DFT results

Within rev-vdW-DF2, a copper-for-gold substitution in B2 cesium auride (1 in 16) (remark: doubtful: it includes the strain energy of another functional's geometry) is found to have a substitutional energy of 1.43 eV.
Within SevenNet-l3i5 (machine-learned potential), a tin-for-antimony substitution in LiMnSb (No. 129) (1 in 8) is found to have a substitutional energy of 0.69 eV.
As measured, ScTe (P63/mmc) has a = 4.097, c = 13.602 Å (293 K, diffraction). ScTe (scandium monotelluride) (No. 194) was studied in r2SCAN, where its lattice constant a equals 4.130 angstrom and its lattice parameter c equals 13.76 angstrom.
HgZnS2 (No. 122) was studied in PBEsol, where its elastic stiffness constant C33 equals 85.73 GPa, its elastic stiffness constant C44 equals 33.97 GPa, its ν (Hill average) equals 0.344, its longitudinal sound velocity vl (polycrystalline) equals 4.040 km/s, its isotropic aggregate VS equals 1.968 km/s and its Debye characteristic temperature from elastic data equals 234.6 K.
Fe3Pt4In (No. 47) was studied in PBEsol, where its magnetization M equals 1.22 μB per atom.
Within HSE06, Na2PdH6(111) surface (No. 225) (16.7 Å film) is found to have a theoretical band gap Eg of 4.08 eV.
Within HSE06, SnGe7Se7Te (No. 25) is found to have a theoretical width of the largest electronic gap close to EF of 0.273 eV and a theoretical E_LUMO − E_HOMO of 0.273 eV.
NbMo3(110) surface (No. 225) (8.9 Å film) was studied in SevenNet-0 (machine-learned potential), where its E_surf equals 2.34 J/m^2.
MoPd2(11-20) surface (No. 166) (11.0 Å film) was studied in MACE-MPA-0 (machine-learned potential), where its E_surf equals 1.80 J/m^2.
Within r2SCAN, a sheet of PtTeCl2 (No. 2) (2 layers) is found to have a theoretical band gap Eg of 1.54 eV.
Within PET-OMAD-S (machine-learned potential), Pt2ZnGe2 (No. 164) is found to have a bulk modulus of 133 GPa.
Within vdW-DF-cx, MgZnGa4Se6Te2 (No. 5) is found to have a directional harmonic mean hole mass ⟨1/mh*⟩⁻¹ of 0.317 mₑ.